ordered Ta$_{0.4}$Nb$_{0.6}$P (C2/m, No. 12) by r2SCAN → cell volume per atom 16 Å3/atom
L10 FeNi (P4/mmm), -2% uniaxial strain along [110] by PBE → cell volume per atom 11 Å3/atom; vs measured: unstrained FeNi (P4/mmm): volume 11.49 Å³/atom (diffraction)
AlB$_3$As$_4$ (P$\bar{6}$m2, No. 187) by LDA → cell volume per atom 20 Å3/atom
indium aluminum gallium oxide InAlGa2O6 (R3), uniaxial [1-100] strain of +3% by PET-MAD-S 1.6+D3(BJ) (machine-learned potential) → cell volume per atom 10 Å3/atom
HfSi$_3$C$_4$ (P3m1, No. 156), under an applied pressure of 15 GPa by PBE → cell volume per atom 11 Å3/atom
HoFeGe (Pnma) by PBE → cell volume per atom 18 Å3/atom
LaYSc$_2$O$_6$ (P$\bar{3}$m1, No. 164), -1% (0001) biaxial strain by PBE → cell volume per atom 14 Å3/atom
Li$_2$CoMnO$_4$ (P2/c, No. 13) by PBE+U → cell volume per atom 9 Å3/atom
AuAgCu$_2$ (P4/mmm, No. 123) by PBE (remark: doubtful: it relaxed to a cell whose proportions differ from the given one's by over 8%) → cell volume per atom 15 Å3/atom
Pb2BiTaO6 (R-3), +1% uniaxial strain along [11-20] by MACE-MPA-0 (machine-learned potential) → cell volume per atom 16 Å3/atom
Ca$_2$CoAg (P4/mmm, No. 123) by MACE-MPA-0 (machine-learned potential) → cell volume per atom 23 Å3/atom
CrMoC$_2$ (R$\bar{3}$m, No. 166), +1% (0001) biaxial strain by rSCAN → cell volume per atom 10 Å3/atom
AlB2N3 (Cm), +2.4% biaxial strain in the (001) plane by LDA → cell volume per atom 9 Å3/atom
antifluorite Na$_2$S, -0.8% (001) biaxial strain by PET-OMat-S (machine-learned potential) → cell volume per atom 23 Å3/atom; vs measured: unstrained Na2S (Fm-3m): volume 23.39 Å³/atom (diffraction)
MgCu$_2$S$_2$ (P$\bar{4}$m2, No. 115) by PBE → cell volume per atom 18 Å3/atom
tetragonal ZrO$_2$, +3.6% (001) biaxial strain by rigid-ion Morse (force field) (remark: doubtful) → cell volume per atom 12 Å3/atom; vs measured: unstrained ZrO2 (P42/nmc): volume 11.16 Å³/atom (diffraction)
Au2PbP2 (Cmcm) by PBE → cell volume per atom 22 Å3/atom; vs measured: volume 20.64 Å³/atom (diffraction)
GaAlBSb$_3$ (C222$_1$, No. 20) by MACE-MPA-0 (machine-learned potential) → cell volume per atom 26 Å3/atom
Zn$_6$SSe$_3$Te$_2$ (P3m1, No. 156) by r2SCAN → cell volume per atom 24 Å3/atom
InSi$_2$SbO$_8$ (I$\bar{4}$m2, No. 119) by PBEsol → cell volume per atom 11 Å3/atom
PtCuAl$_4$ (P4/mmm, No. 123), under an applied pressure of 6 GPa by PET-MAD-S 1.6 (machine-learned potential) → cell volume per atom 16 Å3/atom
ordered Ge$_{0.125}$Si$_{0.875}$ (R3m, No. 160) by PBEsol → cell volume per atom 20 Å3/atom
TaSbSe$_5$ (Cmcm, No. 63) by MACE-MPA-0 (machine-learned potential) → cell volume per atom 44 Å3/atom
ordered Zr$_{0.75}$Ti$_{0.25}$Se$_2$ (Amm2, No. 38) by PBEsol (remark: doubtful: it relaxed to a cell whose proportions differ from the given one's by over 8%) → cell volume per atom 26 Å3/atom